DFT (PBEsol) predicts that monoclinic O4 Pt1 Ti1 (space group P2/m, #10) has an average volume per atom of 11 Å³ per atom.
DFT (PBEsol) gives monoclinic Cl1 O3 Rb1 Re1 (space group P21/m, #11) (remark: doubtful: it relaxed to a cell whose proportions differ from the given one's by over 8%) an average volume per atom of 21 Å³ per atom.
HISS gives hexagonal Co1 Ir1 Ta1 (space group P63/mmc, #194) an average volume per atom of 13 Å³ per atom.
DFT (PBEsol) predicts that hexagonal F6 Mg2 Sn1 (space group P-62m, #189) (+1% uniaxial strain along [0001]) has an average volume per atom of 14 Å³ per atom.
PET-MAD-S 1.6 (machine-learned potential) gives rhombohedral Mg2 S1 Se4 Zn3 (space group R3m, #160) (-1.5% biaxial strain in the (10-10) plane) an average volume per atom of 23 Å³ per atom.
HSE06 hybrid DFT gives monoclinic Cr2 Ga1 Na1 O8 (space group C2/m, #12) an average volume per atom of 14 Å³ per atom.
MACE-MPA-0 (machine-learned potential) gives FeCo9Pt2 (space group P3m1) (+1% biaxial strain in the (11-20) plane) an average volume per atom of 12 Å³ per atom.
HSE06 hybrid DFT gives Ti3C2Si (space group P63/mmc) (+1% biaxial strain in the (10-10) plane) an average volume per atom of 12 Å³ per atom. When unstrained Ti3C2Si (P63/mmc) is measured, the volume is 12.06 Å³/atom (diffraction).
AM05 predicts that tetragonal Ge1 Hf1 O4 (space group I-4m2, #119) has an average volume per atom of 12 Å³ per atom. As measured, Ge1 Hf1 O4 (I41/a) has a volume of 10.34 Å³/atom (diffraction).
SOGGA gives TiAl2 (space group I41/amd) an average volume per atom of 15 Å³ per atom. When TiAl2 (Cmmm) is measured, the volume is 16.09 Å³/atom (diffraction).
r2SCAN meta-GGA predicts that monoclinic As1 Cu3 S3 Se1 (space group Cm, #8) has an average volume per atom of 19 Å³ per atom.
DFT (PBEsol) gives tetragonal Co1 Pd5 Si3 (space group I-4m2, #119) an average volume per atom of 14 Å³ per atom.
rev-vdW-DF2 predicts that monoclinic Ag2 Pd1 Sn4 (space group C2/m, #12) has an average volume per atom of 24 Å³ per atom.
CHGNet 0.3.0 (machine-learned potential) gives YPt2Ge2 (space group P4/nmm) (at 3 GPa) an average volume per atom of 18 Å³ per atom.
PET-OMat-S (machine-learned potential) gives andalusite (Al2SiO5) (at 16 GPa) an average volume per atom of 10 Å³ per atom. Measurements on Al2SiO5 (Pnnm) at ambient pressure find a volume of 10.71 Å³/atom (295 K, diffraction).
PET-MAD-S 1.6 (machine-learned potential) gives cubic C1 Mg2 (space group Fm-3m, #225) (-2.25% biaxial strain in the (001) plane) an average volume per atom of 13 Å³ per atom.
TPSS gives cubic Al1 Ba1 O3 (space group Pm-3m, #221) an average volume per atom of 12 Å³ per atom.
r2SCAN meta-GGA gives trigonal Ag1 Au1 Cl6 (space group P312, #149) (+0.75% biaxial strain in the (0001) plane) an average volume per atom of 24 Å³ per atom.
SevenNet-0+D3(BJ) (machine-learned potential) predicts that urea (CH4N2O) (space group P-421m, #113) has an average volume per atom of 9 Å³ per atom. As measured, CH4N2O (P-421m) has a volume of 9.11 Å³/atom (293 K, diffraction).
PET-OMAD-S (machine-learned potential) gives B2 InTe (at 6 GPa) an average volume per atom of 25 Å³ per atom. In the lab, InTe (Fm-3m) at ambient pressure shows a volume of 29.22 Å³/atom (diffraction).
r2SCAN meta-GGA gives orthorhombic Co1 Mo5 Ti2 (space group Pmmm, #47) (+3% uniaxial strain along [100]) an average volume per atom of 15 Å³ per atom.
DFT-LDA predicts that CsCN (space group Pmmn) has an average volume per atom of 28 Å³ per atom.
AM05 gives body-centered cubic Mo (-0.75% biaxial strain in the (111) plane) an average volume per atom of 15 Å³ per atom. In experiments on unstrained Mo (Im-3m), the volume is 15.58 Å³/atom (diffraction).
rev-vdW-DF2 predicts that 1T-NbS2 (at 1 GPa) has an average volume per atom of 19 Å³ per atom.
r2SCAN meta-GGA predicts that RhCu3Al6 (space group P3m1) has an average volume per atom of 15 Å³ per atom.
EAM (force field) gives monoclinic Co6 Fe3 Ni2 Pd4 (space group Cm, #8) (Cm order with 33% unlike pairs) an average volume per atom of 12 Å³ per atom.
mBEEF predicts that tetragonal Mg1 Y2 (space group I4/mmm, #139) has an average volume per atom of 30 Å³ per atom.
DFT (PBEsol) gives rhombohedral Ag1 B1 C4 N3 P1 (space group R3m, #160) (-1.2% uniaxial strain along [11-20]) an average volume per atom of 20 Å³ per atom.
r2SCAN meta-GGA gives LuAu3As2 (space group C2/m) (at 10 GPa) an average volume per atom of 19 Å³ per atom.
CHGNet 0.3.0 (machine-learned potential) predicts that tetragonal Mo1 Nb2 Ti1 (space group P4/mmm, #123) (-0.5% uniaxial strain along [001]) has an average volume per atom of 17 Å³ per atom.
MACE-MPA-0 (machine-learned potential) gives CoCuAs (space group P4/nmm) an average volume per atom of 14 Å³ per atom.
HSE06 hybrid DFT predicts that orthorhombic Al4 Co1 Ir1 Rh1 (space group Amm2, #38) (-2% biaxial strain in the (001) plane) has an average volume per atom of 14 Å³ per atom.